First-principles data

Within r2SCAN+SOC, AgZnPd₁₀ (No. 12) is found to have a volume of 15.0 Å³ per atom.
As measured, MgF2 (P42/mnm) has a volume of 10.88 Å³/atom (diffraction). MgF₂ (magnesium fluoride) (No. 60) was studied in r²SCAN, where its volume equals 10.6 Å³ per atom.
NbLuLa₂O₇ (No. 40) was studied in HSE, where its volume equals 14.1 Å³ per atom.
Ag₄BaSb₂ (No. 136) was studied in r2SCAN+SOC, where its volume equals 24.3 Å³ per atom.
In₅AgNi₂Pd₂ (No. 156) was studied in r²SCAN, where its volume equals 18.5 Å³ per atom.
Sn₃Nb₆Hf₆Si (No. 148) was studied in MACE-MPA-0 (machine-learned potential), where its volume equals 19.5 Å³ per atom.
Ga₄NiRu₂La (No. 166) was studied in GGA-PBEsol, where its volume equals 16.6 Å³ per atom.
AlGaNAs (No. 31) was studied in GGA-PBEsol, where its volume equals 15.5 Å³ per atom.
Within PET-OMAD-S (machine-learned potential), Mo₂SrS₆ (No. 12) is found to have a volume of 22.8 Å³ per atom.
Cd₅ZnHg₄S₆Te₄ (No. 8) was studied in r²SCAN, where its volume equals 28.7 Å³ per atom.
HfTiNi (Pnma) was studied in GGA-PBEsol, where its volume equals 16.1 Å³ per atom.
In the lab, InLiK2As2 (Cmce) shows a volume of 26.55 Å³/atom (diffraction). Within r²SCAN, InLiK₂As₂ (No. 64) is found to have a volume of 26.8 Å³ per atom.
AgRuO₄ (No. 88) was studied in OFR2, where its volume equals 12.5 Å³ per atom.
Within r²SCAN, In3NP2 (Cmc21) is found to have a volume of 21.9 Å³ per atom.
AuAg₃Ta₆ (No. 38) was studied in r²SCAN, where its volume equals 17.5 Å³ per atom.
Within GGA-PBEsol, ZnSr₂AsSb (No. 36) is found to have a volume of 29.1 Å³ per atom.
Within SevenNet-l3i5 (machine-learned potential), NiCo3Ru (Cmcm) is found to have a volume of 11.4 Å³ per atom.
Within GGA-PBEsol, NiPdK₂H₆ (No. 164) is found to have a volume of 13.4 Å³ per atom.
TiCl2 (C2/m) was studied in r2SCAN+D3(BJ), where its volume equals 19.6 Å³ per atom.
RuOs₃Ti₄Hf₈ (No. 139) was studied in SevenNet-l3i5 (machine-learned potential), where its volume equals 18.4 Å³ per atom.
Measurements on As2Se3 (C2/m) find a volume of 23.13 Å³/atom (diffraction). Within HSE06+D3, As₂Se₃ (arsenic selenide) (No. 12) is found to have a volume of 24.5 Å³ per atom.
Within r²SCAN, Ca₄S₃ (No. 166) is found to have a volume of 26.0 Å³ per atom.
Within PET-OMat-S (machine-learned potential), Na2InGaSe4 (I-4) is found to have a volume of 29.7 Å³ per atom.
Within PBE0, BeCd2HgTe4 (I-42m) is found to have a volume of 31.4 Å³ per atom.
Within r²SCAN, RbHgF2Br (P21/m) is found to have a volume of 25.8 Å³ per atom.
Within r²SCAN, BiHfSr₂O₆ (No. 12) is found to have a volume of 14.6 Å³ per atom.
Within GGA-PBEsol, HgPb₂Sn₂Se₅ (No. 8) (remark: doubtful: the cells may differ in a second way, such as a distortion that only some of them made, so their differences needn't come from the stated change) is found to have a volume of 26.6 Å³ per atom.
Within r²SCAN, ZrSnO4 (I-4m2) is found to have a volume of 14.1 Å³ per atom.
Within r²SCAN, ZnAuSc (No. 189) is found to have a volume of 17.9 Å³ per atom.
ordered CdSe₀.₇₅S₀.₂₅ (No. 215) was studied in PET-OMat-S (machine-learned potential), where its volume equals 28.9 Å³ per atom.
Within r2SCAN+D3(BJ), ordered InP₀.₂₅As₀.₇₅ (No. 166) is found to have a volume of 22.0 Å³ per atom.
Within r2SCAN+D3(BJ), As₃Se₂ (No. 12) (remark: doubtful: the cells may differ in a second way, such as a distortion that only some of them made, so their differences needn't come from the stated change) is found to have a volume of 21.9 Å³ per atom.